Task: estimate the r2SCAN meta-GGA result for Zr9W4Fe (space group P63/mmc).
Answer: modulus of rigidity (G) 42 GPa and Young's modulus (Y) 113 GPa

Q: What does r2SCAN meta-GGA give for the (1 1 0) facet of B2BaGa2O7 (space group Cmcm, #63)?
A: The surface formation energy is 0.88 J m⁻².

Q: What does r²SCAN+U+rVV10 give for Br9Cs3Mo2 (space group P63/mmc, #194)?
A: The crystallographic density D_x is 4.63 g cm⁻³ and the E_compound − E_competing phases is -71 meV atom⁻¹.

Q: What does r²SCAN+rVV10 give for AsF6Hg3 (space group P-31m, #162)?
A: The formation energy is -1.73 eV atom⁻¹.

Q: What does r2SCAN meta-GGA give for Ag7Ga2Mg3 (space group I4/mmm, #139)?
A: The modulus of rigidity (G) is 26 GPa and the Young's modulus (Y) is 70 GPa.

Task: estimate the r²SCANh result for Li7NbO6 (space group R3).
Answer: magnetic moment 0.00 μ_B/atom

Task: estimate the r²SCAN's bands fitted to HSE06's (with spin-orbit coupling) result for AlBiO6Te (space group P312, #149).
Answer: E_g used (HSE06+SOC) 3.22 eV

Q: What does r²SCAN, with independent particles give for Ca2Cd5 (space group Ibam)?
A: The extinction coefficient κ of the film at a wavelength of 193 nm is 1.50 and the n_film(193 nm) is 0.53.

Q: What does HSE06 hybrid DFT give for CaGe4O12Y2 (space group Cmme, #67)?
A: The computed band gap is 5.27 eV.

Task: estimate the HSE06, with r²SCAN's spin-orbit correction result for GeInTe3 (space group P-31m, #162).
Answer: computed bandgap of the photodiode absorber 0.82 eV

Q: What does r²SCAN, at 300 K with vibrations give for N6Y5Zr (space group C2/m, #12)?
A: The equilibrium volume at 300 K (r2SCAN + phonons) is 14.23 Å3/atom.

Task: estimate the a Pourbaix diagram (r²SCAN, with tabulated energies of ions and oxides) result for Rb2PdF5 (space group P4/mmm) (pH: 7).
Answer: Gibbs free energy relative to the stable Pourbaix phases at 1.23 V and pH 7 0.49 eV atom⁻¹, atomic fraction lost to dissolution or gas evolution at pH 7 and 1.23 V (excluding O and H) 88 % and volume of oxygen-bearing solid decomposition products relative to the original volume at 1.23 V and pH 7 0.2

Q: What does r2SCAN meta-GGA give for O8Sc2V3 (space group C2/m, #12)?
A: The crystallographic density D_x is 4.14 g cm⁻³, the E_compound − E_competing phases is 82 meV atom⁻¹, the cohesive energy (E_coh) is 6.48 eV atom⁻¹ and the total density of states (TDOS) at E_F is 0.27 per eV per atom.

Task: estimate the r²SCANh result for rubidium hexatitanate (space group C2/m, #12).
Answer: formation energy -3.22 eV atom⁻¹

Task: estimate the derived from displacements and Berry phases for the dielectric response (r²SCAN+U) result for Ca2CoSi2O7 (space group P-421m).
Answer: mean wavenumber of the polar vibrational modes 131 cm^-1

Task: estimate the r2SCAN meta-GGA result for BLiSi (space group P63mc, #186).
Answer: computed band gap 0.95 eV

Task: estimate the r²SCAN+U result for the (1 0 0) facet of H4Ni3O5 (space group Pnma, #62).
Answer: surface formation energy 0.34 J m⁻²

Q: What does r2SCAN meta-GGA give for Cu4TiSe4 (space group P-43m)?
A: The B_0 is 72 GPa.

Task: estimate the r²SCAN+rVV10 result for Bi2Ge2Y5 (space group Cmce, #64).
Answer: modulus of rigidity (G) 37 GPa and Young's modulus (Y) 93 GPa

Q: What does r²SCAN+DMFT at 600 K with a fixed double counting, paramagnetic, with an assumed rate for phonons give for Mn2RbTe4 (space group P2/m, #10)?
A: The electrical resistivity at 600 K from dynamical mean-field theory is 297 μΩ·cm.

Task: estimate the r²SCAN+U result for AlCrMgO4 (space group Imma, #74).
Answer: energy released on reaction with ice 0.15 eV per molecule

Task: estimate the DFT (PBEsol) result for C2LuTa (space group R-3m, #166).
Answer: average volume per atom 12.2 Å3/atom

Task: estimate the r2SCAN meta-GGA result for BN3Zr4 (space group Pm-3m, #221).
Answer: modulus of rigidity (G) 160 GPa and Young's modulus (Y) 390 GPa

Task: estimate the r2SCAN meta-GGA result for monoclinic Cu2SiS3 (space group Cc).
Answer: electronic contribution to the dielectric constant from r2SCAN 7.91